First-principles data

2H-TaS2, nanosheet, layer count 4; LDA; vacuum work function: 6.2 eV [expt.: TaS2 (P63/mmc): work function = 5.6 eV]
orthorhombic NbMo(100) surface [Cmmm], 6.5 Å thick film; PBE; average distance from each atom to its closest neighbor: 2.648 angstrom; height difference between the highest and lowest nuclei in the film: 4.753 angstrom; shortest interatomic distance d_min: 2.627 angstrom
orthorhombic Cs2O(001) surface [Pnnm], 8.4 Å thick film; HSEsol; conduction band minimum below the vacuum level: 0.9 eV [expt.: Cs2O (R-3m): electron affinity = 0.6 eV (n-type)]
tetragonal ordered GaSb0.5As0.5 [P4mm], nanosheet, 1-layer; PBE+D3(BJ); cleavage energy Ecl: 0.7 J/m2
C54 TiSi2(001) surface [Fddd], 4.3 Å thick film; PBEsol (remark: doubtful: it includes the strain energy of another functional's geometry); specific surface energy: 2.0 J/m2
CrB-type CaSi [Cmcm], Sb(Si) center, 6.25% Sb doping; PBEsol; unit-cell edge length a: 4.493 angstrom; unit cell dimension b: 10.73 angstrom; lattice parameter c: 3.882 angstrom; average distance from the dopant site to its 2 nearest neighbors: 2.708 angstrom; atomic volume change ΔΩ/Ω0: 1.407 %
SnGe5Se6 [Pm], neutral Se interstitial, 24-atom cell; HSE06@PBE (remark: doubtful: the step to a band edge, which was taken from another method's bands, may not hold here); computed maximum gap around the Fermi energy: 0.467 eV; computed HOMO-LUMO gap: 0.467 eV
auricupride (AuCu3), neutral N(i) center, supercell of 32 atoms; SCAN; DOS near EF (about ±0.4 eV): 0.316 states/eV per atom
antifluorite K2O; r2SCAN+D4; computed maximum gap around the Fermi energy: 2.280 eV; computed HOMO-LUMO gap: 2.280 eV
tetragonal Li3AgCl3Br(100) surface [I4mm], 12.9 Å thick film; PBEsol; conduction band minimum below the vacuum level: 3.1 eV
monoclinic Li2Ga2AlSn [Cm]; PBEsol; DOS near EF (about ±0.4 eV): 0.287 states/eV per atom
CaF2 [Fm-3m], Na substituting for Ca, 1 in 8; PBE; net spin magnetisation per cell: 0.911 μ_B; largest atomic spin magnetic moment: 0.054 μ_B
Cu2Al3 [I4/mmm], Si substituting for Al (next to 8 Al and 4 Cu), 1 in 15; PET-MAD-S 1.6 (machine-learned potential); ΔE_sub: 0.6 eV
cubic Ba2Si(111) surface [Fm-3m], 18.5 Å thick film; HSE06 (remark: doubtful: the step to a band edge, which was taken from another method's bands, may not hold here); computed band-gap energy: 0.5 eV
rutile TiO2 [P42/mnm], neutral Ti vacancy, 24-atom cell; PBEsol; mean outward relaxation of the nearest neighbours around the defect: 0.154 angstrom; max. displacement of host atoms: 0.222 angstrom
BAs, (110) film, about 14 Å thick, with N for the outermost As; PBEsol (remark: doubtful: the gap is so narrow that the bands may be crossed or inverted); computed direct band gap: 0.035 eV